Computed values

zinc-blende CuCl (F-43m), Br substituting for Cl, 1 in 16 by r²SCAN -> lattice constant a 5.375 Å, mean distance from the doped site to its 4 nearest neighbours 2.445 Å, change in volume per atom 0.972 %
Li2AuP (No. 164), biaxially strained by +1.2% in the ordered crystal's own (0001) plane by GGA-PBEsol -> lattice constant a 4.282 Å, lattice constant c 7.697 Å
HfZrS3Se (No. 6) by PBE+D3(BJ) -> lattice constant a 5.844 Å, lattice constant b 3.647 Å, lattice constant c 6.304 Å
SnGeO4 (No. 113), Bi_Sn defect, 1 in every 4 substituted by r²SCAN -> lattice constant a 4.630 Å, lattice constant c 6.196 Å, mean distance from the doped site to its 6 nearest neighbours 2.167 Å, change in volume per atom 3.412 %
zinc-blende ZnS (F-43m) by GGA-PBEsol -> lattice constant a 5.359 Å; vs experimental value: a = 5.41 Å (cubic, 300 K)
KSbO3 (potassium metaantimonate) (No. 148) by GGA-PBE -> lattice constant a 5.476 Å, lattice constant c 18.60 Å, density 4.307 g/cm³, mean distance to the nearest neighbour 2.146 Å, mean distance from Sb to its 6 nearest neighbours 2.037 Å; vs experimental value: a = 5.361, c = 18.211 Å (diffraction)
HfTiGe2Si2 (No. 22) by r²SCAN -> lattice constant a 5.020 Å, lattice constant b 8.621 Å, lattice constant c 8.818 Å
TiWCP (No. 187) by GGA-PBE -> lattice constant a 3.187 Å, lattice constant c 11.42 Å
Na14Mn2O9 (P-3), H substituting for O (site 3 of 3), 1 in 9 by GGA-PBEsol -> lattice constant a 6.733 Å, lattice constant c 9.439 Å, mean distance from the doped site to its 8 nearest neighbours 2.631 Å, change in volume per atom 4.363 %
Mn2Co21B6 (No. 225) by GGA-PBEsol -> lattice constant a 10.27 Å
β-trilithium vanadate by GGA-PBEsol -> lattice constant a 6.294 Å, lattice constant b 5.423 Å, lattice constant c 4.923 Å, density 2.683 g/cm³, mean distance to the nearest neighbour 1.805 Å, mean distance from V to its 4 nearest neighbours 1.718 Å; vs experimental value: a = 6.336, b = 5.456, c = 4.96 Å (powder X-ray diffraction, on the paper's own axes)
ScSe (scandium monoselenide) (No. 139), ε_biaxial = -1.6%, strain plane (001) by GGA-PBE -> lattice constant a 3.810 Å, lattice constant c 5.499 Å
Pd2Ni5 (No. 12) by GGA-PBEsol -> lattice constant a 8.071 Å, lattice constant b 3.577 Å, lattice constant c 5.722 Å, density 10.28 g/cm³, mean distance to the nearest neighbour 2.518 Å, β of the conventional cell 98.17 °
SrC2N2S2 (No. 15), Y_Sr defect, 1 in every 4 substituted by GGA-PBEsol -> lattice constant a 9.807 Å, lattice constant b 6.402 Å, lattice constant c 7.891 Å, mean distance from the doped site to its 4 nearest neighbours 2.380 Å, change in volume per atom -4.371 %
PbCdSe2 (No. 156) by rev-vdW-DF2 -> lattice constant a 4.179 Å, lattice constant c 15.07 Å
GeSi13 (No. 160), Al_Si defect (site 5 of 13), 1 in every 39 substituted by GGA-PBE -> lattice constant a 3.896 Å, lattice constant c 66.64 Å, mean distance from the doped site to its 4 nearest neighbours 2.445 Å, change in volume per atom 0.619 %